wurtzite cadmium(II) telluride [P6₃mc] (+0.5% biaxial strain in the (0001) plane) was studied in DFT (PBEsol) (remark: without LO-TO splitting), where its highest phonon wavenumber at q = 0 (without LO–TO splitting) equals 144 cm^-1. When unstrained CdTe (F-43m) is measured, the highest zone-centre phonon is 141 cm⁻¹ (Raman scattering).
Within HSE06@PBE, ZrPCl [P3m1] is found to have a calculated minimum direct energy gap of 2.793 eV.
monoclinic TaNbCN [Pm] was studied in DFT (PBEsol), where its density of electronic states g(E) within roughly 0.2 eV on either side of the Fermi level equals 0.591 states/eV per atom.
SiGe7 [Pmm2] was studied in DFT-LDA, where its frequency of the lowest Γ-point optical mode (negative values denote imaginary frequencies) equals 76.96 cm^-1.
Within DFT (PBEsol), rhombohedral PbHgSeTe [R3m] (at 2 GPa) is found to have a V/N of 27 A^3/atom.
Within DFT (PBE), monoclinic TaNbS₅ [Pm] is found to have an E_form of -0.6 eV atom⁻¹.
Within DFT (PBEsol), WSn2 [P6222] is found to have a V/N of 19 A^3/atom.
trigonal Hg₂Mg₂S₃Se [P3m1] was studied in DFT (PBE), where its B0 equals 50 GPa.
Within DFT (PBEsol), monoclinic TiAl₃N₄ [Pm] is found to have a V/N of 11 A^3/atom.
Within PET-OMat-S (machine-learned potential), PtInSn [P-4m2] is found to have a V/N of 23 A^3/atom.
YPt2Si2 [I4/mmm] was studied in MS2 (remark: doubtful: it includes the strain energy of another functional's geometry), where its E_form equals -1.0 eV atom⁻¹.
Within HSE06@PBE, rhombohedral Ba₂STe [R3̄m] is found to have a calculated band gap of 2.3 eV.
hexagonal Al₂SeS [P6̄m2] was studied in r2SCAN+rVV10, where its orientationally averaged effective hole mass (harmonic average) equals 0.582 m0.
Within mBJ, tetragonal PbSrZrSnO₆ [P4/mmm] is found to have an orientationally averaged effective hole mass (harmonic average) of 1.681 m0.
Within HSE06@PBE, monoclinic MgBeSe₄ [P2₁/c] is found to have a calculated band gap of 2.1 eV.
cubic Li₂PtGa [F4̄3m] (+1.5% biaxial strain in the (110) plane) was studied in optB88-vdW, where its density of electronic states g(E) within roughly 0.2 eV on either side of the Fermi level equals 0.343 states/eV per atom and its average vF equals 8.488 10⁵ m/s.